First-principles data

MACE-MPA-0 (machine-learned potential) gives AlGa$_2$ScO$_6$ in No. 8 a bulk modulus of 152 GPa.
WC gives NbZrN$_2$ in No. 164 (remark: doubtful: it includes the strain energy of another functional's geometry) a total-energy difference E − E(ordered P3m1) of 8.503 meV/atom.
HSE03 gives a 2D slab of MoO$_3$ (uniaxially strained in-plane by -0.5%, normal to a shortest lattice vector) a computed minimum direct energy gap of 3.754 eV.
r2SCAN0 gives LaZnSbO in P4/nmm a computed minimum direct energy gap of 1.583 eV.
GGA-PBE gives ferroelectric orthorhombic HfO$_2$ (uniaxial strain ∥ [010]: -1.6%) an average volume per atom of 11.2 Å3/atom. Experiment gives unstrained HfO2 (P21/c) a volume of 11.53 Å³/atom (diffraction).
GGA-PBE gives hexagonal Ag$_2$O (uniaxial strain ∥ [11$\bar{2}$0]: -1%) a lattice parameter a of 3.199 Å, a c-axis lattice parameter of 5.008 Å, a density ρ of 8.730 g cm⁻³, a mean distance to the closest neighbouring atom of 2.339 Å, a shortest Ag–neighbor distance in the first coordination shell of 2.339 Å and a distance from silver to the furthest atom in its first coordination sphere of 2.344 Å. Experimentally, Ag2O (CdI2 type, P-3m1) has a = 3.072, c = 4.941 Å (phase obtained at high temperature and pressure). Experimentally, unstrained Ag2O (cubic, Pn-3m) has a density of 7.22 g/cm³ (298 K).
GGA-PBE predicts that KMgP in P4/nmm (-4.5% biaxial strain in the (110) plane, other dimensions held) has an energy relative to the unstrained structure of 27.58 meV/atom and an average in-plane normal stress (+ tensile, − compressive) of -4.329 GPa.
BLYP predicts that Ta$_2$W$_2$Si$_3$Ge in No. 25 (remark: doubtful: it relaxed to a cell whose proportions differ from the given one's by over 8%) has an average DOS within approximately ±0.2 eV of the Fermi level of 0.535 states/eV per atom.
GGA-PBEsol gives ordered Ga$_{0.6}$Al$_{0.4}$As in No. 160 a lattice parameter a of 4.007 Å, a c-axis lattice parameter of 49.05 Å, a density ρ of 4.658 g cm⁻³ and a mean distance to the closest neighbouring atom of 2.452 Å.
PET-OMAD-S+D3(BJ) (machine-learned potential) predicts that Sn3S5Se in P3m1 has a shear modulus (VRH average) of 25.13 GPa, a polycrystalline Young's modulus (Hill) of 63.32 GPa, a stiffness matrix element C11 of 126.3 GPa, a stiffness matrix element C12 of 39.67 GPa, a stiffness matrix element C13 of 23.92 GPa and a stiffness matrix element C33 of 39.05 GPa.
SevenNet-l3i5 (machine-learned potential) gives NbTaCN in No. 6 (+2% (001) biaxial strain) an energy relative to the unstrained structure of 16.54 meV/atom and an average in-plane normal stress (+ tensile, − compressive) of 11.34 GPa.
GGA-PBEsol gives SbPbS2 in P63/mmc a formation enthalpy of -0.10 eV/atom.
GGA-PBE gives Nb$_5$Si$_3$ in No. 193 (at 4 GPa) a computed energy band gap of 0.00 eV. In experiments on Nb5Si3 (I4/mcm) at ambient pressure, the band gap is 0 eV (metallic, no gap).
vdW-DF-cx gives AlGa$_2$Sb$_3$ in No. 44 a lowest zone-center optical phonon frequency (negative if imaginary) of 52.88 cm^-1.
PBE+D3(BJ) predicts that WNbS$_2$Se$_2$ in No. 156 has an average DOS within approximately ±0.2 eV of the Fermi level of 0.461 states/eV per atom, a shear modulus (VRH average) of 37.09 GPa, a polycrystalline Young's modulus (Hill) of 91.82 GPa, a stiffness matrix element C11 of 192.3 GPa, a stiffness matrix element C12 of 49.76 GPa and a stiffness matrix element C13 of 10.75 GPa.
vdW-DF-C09 predicts that Sr2TiSnO6 in Fm-3m has a formation enthalpy of -2.98 eV/atom.
PET-OMat-S (machine-learned potential) gives Mg$_3$NAs in No. 62 (remark: without LO-TO splitting) a highest Γ-point phonon frequency of 545 cm^-1.
GGA-PBEsol predicts that AlScGaInO$_6$ in No. 8 (uniaxial strain ∥ [010]: -1.5%) has a distance from oxygen to the furthest atom in its first coordination sphere of 2.144 Å and an avg. transverse strain ε$_T$ of 0.342 %.
LDA gives orthorhombic TaLaO$_4$ an effective mass of electrons of 1.18 mₑ.
GGA-PBEsol gives WNbSi$_4$ in No. 11 an average volume per atom of 13.9 Å3/atom.
GGA-PBEsol predicts that MoHfLi$_2$O$_6$ in No. 146 (remark: doubtful) has an effective mass of electrons of 2.55 mₑ.
GGA-PBEsol gives Al$_2$BaTe$_4$ in No. 97 a stiffness matrix element C33 of 63.15 GPa, a stiffness matrix element C44 of 18.81 GPa, a polycrystalline Poisson's ratio ν (Hill average) of 0.247, a polycrystalline longitudinal elastic wave velocity v$_l$ of 3.096 km/s, a polycrystalline transverse sound velocity of 1.796 km/s and a Debye temperature derived from elastic moduli of 183.2 K.
PET-OMAD-S (machine-learned potential) gives ordered MgS$_{0.5}$Se$_{0.5}$ in No. 156 a lowest zone-center optical phonon frequency (negative if imaginary) of 61.41 cm^-1.
LDA predicts that SbBP$_2$ in No. 156 has a formation enthalpy of 0.07 eV/atom.